| formula | symmetry | system | method | remark | result | measured |
|---|---|---|---|---|---|---|
| MnAuP | P-62m | on the lattice of MnNiP | rev-vdW-DF2 | - | calculated electronic band gap 0.00 eV | - |
| GdYO3 | #156 | uniaxial ε_[1-100] = +2%, ε_⊥ = 0 | DFT (PBEsol) | - | mean NN distance 2.293 Å; shortest center-to-vertex distance in the Gd coordination polyhedron 2.236 Å; d_max from Gd to its first coordination shell 2.604 Å | - |
| ScInN2 | C2/m | +1.6% uniaxial strain along [001], other dimensions held | DFT (PBE) | - | strain energy 2.812 meV atom⁻¹; axial stress under uniaxial loading (tensile positive) 4.815 GPa | - |
| Bi3SbSe6 | - | 2D sheet, uniaxial strain ε_yy = -1%, y in-plane and ⊥ shortest lattice vector | DFT (PBE) | - | calculated electronic band gap 0.85 eV | - |
| WCaSr2O6 | #59 | - | DFT (PBE) | - | effective mass of electrons 1.28 m_e | - |
| Ag3Cl2Br | #187 | - | DFT (PBE) | - | volume per atom 23.3 Å3/atom | - |
| Pd | Fm-3m | - | rSCAN | - | density of electronic states g(E) within roughly 0.2 eV on either side of the Fermi level 2.079 states/eV per atom; mean Fermi velocity ⟨v_F⟩ 2.867 10⁵ m/s | - |
| Nb2Ta2AsP3 | #5 | -3% [010] uniaxial strain | DFT (PBEsol) | - | cell parameter a 4.772 Å; length of lattice vector b 11.02 Å; lattice parameter c 4.772 Å; ρ_calc 9.468 g/cm³; mean NN distance 2.511 Å; shortest center-to-vertex distance in the P coordination polyhedron 2.490 Å | - |
| Zn2STe | R3m | - | DFT (PBEsol) | - | ρ_calc 5.135 g/cm³; mean NN distance 2.400 Å; cell parameter a 4.047 Å; lattice parameter c 19.86 Å; mean bond length between the Zn site and its 4 nearest neighbours 2.485 Å | - |
| HfTi3Se6S2 | - | sheet, on the lattice of HfSn3Se6S2 | DFT (PBE) | - | calculated direct gap E_g,dir 0.260 eV | - |
| CeGd3O4 | #38 | under an applied pressure of 10 GPa | HSEsol | - | largest on-site spin moment 7.024 Bohr magnetons | - |
| ZrSi2CGe2 | #156 | - | DFT (PBEsol) | - | ρ_calc 5.174 g/cm³; mean NN distance 2.216 Å; cell parameter a 3.133 Å; lattice parameter c 11.50 Å; mean bond length between the Zr site and its 10 nearest neighbours 2.997 Å | - |
| WTiO5 | #38 | +1.2% (001) biaxial strain | vdW-DF-C09 | - | volume per atom 13.1 Å3/atom | - |
| La2SSe2 | P-6m2 | - | DFT (PBE) | - | calculated direct gap E_g,dir 1.583 eV | - |
| FePd (iron palladium) | #187 | - | DFT (PBE) | - | density of electronic states g(E) within roughly 0.2 eV on either side of the Fermi level 0.876 states/eV per atom; mean Fermi velocity ⟨v_F⟩ 3.483 10⁵ m/s; degree of spin polarisation around E_F -68.59 %; largest on-site spin moment 2.871 Bohr magnetons | FePd (CuAuI type, P4/mmm): ordered moment 2.85 μB (for Fe) |
| Hf3VCN3 | Amm2 | +4.5% shear strain between [010] and [001] | PET-OMat-S (machine-learned potential) | - | strain energy 9.887 meV atom⁻¹; σ_shear 6.270 GPa | - |
| Heusler LiAg2Sn | Fm-3m | - | DFT (PBEsol) | - | volume per atom 17.6 Å3/atom | volume 17.90 Å³/atom (293 K, diffraction) |
| SnTe (tin(II) telluride) | #166 | - | rev-vdW-DF2 | - | volume per atom 33.5 Å3/atom | SnTe (Fm-3m): volume 31.11 Å³/atom (diffraction) |
| Ba3SrO2I4 | Cm | - | DFT (PBE) | - | volume per atom 36.6 Å3/atom | - |
| δ-WN | P-6m2 | +1% biaxial strain in the (0001) plane | PET-MAD-S 1.6 (machine-learned potential) | - | frequency of the lowest Γ-point optical mode (negative values denote imaginary frequencies) 391.3 1/cm | - |
| TaHfC2 | #160 | - | rVV10 | doubtful: it includes the strain energy of another functional's geometry | ΔE_f -0.28 eV per atom | - |
| BaZrO3 | I4/mcm | - | DFT (PBEsol) | - | volume per atom 14.6 Å3/atom | BaZrO3 (Pm-3m): volume 14.73 Å³/atom (diffraction) |
| maricite-type sodium manganese(II) phosphate | - | - | DFT (r2SCAN) | not the ground state | largest on-site spin moment 4.185 Bohr magnetons | - |
| Pd3Co5 | #12 | -3% [010] uniaxial strain | DFT (PBEsol) | - | d_max from Pd to its first coordination shell 2.673 Å; mean ε_trans 0.877 % | - |
| ScGe2TaO6 | #225 | under an applied pressure of 12 GPa | mBJ | - | calculated electronic band gap 2.81 eV | - |
| K2RbBiI6 | Fm-3m | - | DFT (PBEsol) | - | ρ_calc 3.589 g/cm³; mean NN distance 3.365 Å; cell parameter a 12.80 Å; mean bond length between the K site and its 12 nearest neighbours 4.530 Å | - |
| Cd4S2SeTe | #8 | -2% (001) biaxial strain | DFT (r2SCAN) | - | strain energy 5.166 meV atom⁻¹; mean in-plane stress (negative in compression) -1.351 GPa | - |
| TaGe2 | P6222 | -3% biaxial strain in the (10-10) plane | DFT (PBE) | - | density of electronic states g(E) within roughly 0.2 eV on either side of the Fermi level 0.349 states/eV per atom; strain energy 37.44 meV atom⁻¹; mean in-plane stress (negative in compression) -12.62 GPa | - |
| LuCu4Al8 | I4/mmm | - | PET-MAD-S 1.6 (machine-learned potential) | - | ΔE_f -0.33 eV per atom | - |
| fcc cobalt | - | - | SevenNet-l3i5 (machine-learned potential) | - | volume per atom 10.9 Å3/atom | volume 11.13 Å³/atom (diffraction) |
| NiPdCo2Ge4 | #6 | - | DFT (PBEsol) | - | ρ_calc 8.757 g/cm³; mean NN distance 2.346 Å; cell parameter a 5.328 Å; length of lattice vector b 3.404 Å; lattice parameter c 5.997 Å; lattice parameter β (conventional cell) 90.49 degrees | - |
| Co4Zr4Sb3As | #215 | - | DFT (PBE) | - | volume per atom 18.3 Å3/atom | - |